{"formula": "α-GeTe", "case": "+2.25% biaxial strain in (0001), no Poisson relaxation", "xc": "PET-OMAD-S (machine-learned potential)", "strain energy per atom [meV/atom]": 8.649, "mean in-plane normal stress in the tension-positive convention [GPa]": 2.222}
{"formula": "WCoGe", "sg": "P-62m", "xc": "SevenNet-0 (machine-learned potential)", "bulk elastic modulus [GPa]": 242}
{"formula": "trigonal ordered AlSe0.5S0.5", "sg": "P3m1, trigonal", "xc": "PET-OMat-S+D3(BJ) (machine-learned potential)", "formation energy [eV per atom]": -0.77}
{"formula": "monoclinic ordered IrGe0.25Si0.75", "sg": "Pm, monoclinic", "xc": "DFT (PBEsol)", "cell volume per atom [Å³ per atom]": 14.4}
{"formula": "Co2Pd", "sg": "I4/mcm", "case": "on the lattice of Co2Cu", "xc": "SCAN", "density of states within about 0.2 eV of the Fermi energy [states/eV per atom]": 0.924, "electron spin polarization in an energy window around E_F [%]": -73.40, "max. atomic spin moment m_s [μB]": 1.967}
{"formula": "iridarsenite (IrAs2)", "sg": "P2_1/c, monoclinic", "xc": "DFT (PBE)", "cell volume per atom [Å³ per atom]": 18.2, "experimental value": "volume 17.34 Å³/atom (diffraction)"}
{"formula": "SnS", "case": "two-dimensional structure, +0.8% uniaxial strain along the shortest lattice vector", "xc": "DFT (LDA)", "CBM depth below vacuum [eV]": 3.42}
{"formula": "tetragonal ScLaZnO4", "sg": "I4mm, tetragonal", "xc": "DFT (PBEsol)", "calculated E_gap [eV]": 0.41}
{"formula": "trigonal Al3PAsSb", "sg": "P3m1, trigonal", "case": "(0001)-plane biaxial strain: -3%", "xc": "DFT (PBEsol)", "cell volume per atom [Å³ per atom]": 22.9}
{"formula": "tetragonal PtTe", "sg": "P4_2/mmc, tetragonal", "xc": "DFT (PBEsol)", "remark": "without LO-TO splitting", "top zone-centre optical mode [cm-1]": 217, "experimental value": "PtTe (R-3m): highest zone-centre phonon 185.1 cm⁻¹ (film, Raman)"}
{"formula": "tetragonal IrGa2", "sg": "P4/mmm, tetragonal", "xc": "DFT (PBE)", "density of states within about 0.2 eV of the Fermi energy [states/eV per atom]": 0.451}
{"formula": "trigonal ZrSSe", "sg": "P3m1, trigonal", "xc": "r²SCAN+rVV10", "cell volume per atom [Å³ per atom]": 24.2}
{"formula": "monoclinic ordered MoSe1.25S0.75", "sg": "Cm, monoclinic", "case": "[010] axis strained uniaxially by +0.5%", "xc": "r²SCAN+D3(BJ)", "longest center-to-vertex distance in the Mo coordination polyhedron [Å]": 2.532, "average strain perpendicular to the loading direction [%]": -0.094}
{"formula": "YAg3B", "sg": "Pm-3m", "xc": "PET-OMat-S (machine-learned potential)", "longitudinal sound velocity v_l (polycrystalline) [km s⁻¹]": 4.217, "speed of sound (shear waves, polycrystal) [km s⁻¹]": 1.995, "Debye temperature from elastic constants [K]": 255.0}
{"formula": "orthorhombic Ni4Pd2PtFe", "sg": "Pmm2, orthorhombic", "case": "+1% biaxial strain in (010), no Poisson relaxation", "xc": "PET-OMat-S (machine-learned potential)", "strain energy per atom [meV/atom]": 3.158, "mean in-plane normal stress in the tension-positive convention [GPa]": 3.854}
{"formula": "trigonal PtZrSSe3", "sg": "P3m1, trigonal", "xc": "DFT (PBE)", "density of states within about 0.2 eV of the Fermi energy [states/eV per atom]": 0.155}
{"formula": "YPt2Sn2", "sg": "I4/mmm", "xc": "DFT (PBE)", "calculated E_gap [eV]": 0.00}
{"formula": "orthorhombic Ge2N2O", "sg": "Cmc2_1, orthorhombic", "xc": "HSEsol", "calculated E_g (direct) [eV]": 4.079}
{"formula": "hexagonal ordered Na0.5Li0.5S", "sg": "P6_3/mmc, hexagonal", "xc": "PET-OMAD-S (machine-learned potential)", "remark": "without LO-TO splitting", "top zone-centre optical mode [cm-1]": 468}
{"formula": "cubic ZnEuAs", "sg": "P2_13, cubic", "xc": "PBE+U", "unit-cell parameter a [Å]": 6.756}
{"formula": "triclinic SnNa4O4", "sg": "P-1, triclinic", "case": "+2% strain along [001], no Poisson relaxation", "xc": "DFT (PBE)", "conduction-band effective mass [m_e]": 0.38}
{"formula": "ScCuTe2", "sg": "P3m1", "case": "-2% uniaxial strain along [11-20]", "xc": "DFT (PBE)", "average strain perpendicular to the loading direction [%]": 0.651}
{"formula": "monoclinic ordered WS0.75Se1.25", "sg": "Cm, monoclinic", "case": "[010] axis strained uniaxially by +3%", "xc": "PBE+D3(BJ)", "cell volume per atom [Å³ per atom]": 19.3}
{"formula": "wurtzite AlN", "sg": "P63mc", "case": "-1.5% biaxial strain in the (0001) plane", "xc": "DFT (PBE)", "unit-cell parameter a [Å]": 3.082, "length of lattice vector c [Å]": 5.056, "crystallographic density D_x [g/cm^3]": 3.273, "average nearest-neighbor distance ⟨d_NN⟩ [Å]": 1.884, "shortest Al–X distance (X in the first shell) [Å]": 1.884, "longest center-to-vertex distance in the Al coordination polyhedron [Å]": 1.909, "experimental value": "unstrained AlN (hcp, P63mc): a = 3.11, c = 4.975 Å; unstrained AlN (hexagonal, P63mc): density 3.26 g/cm³ (theoretical)"}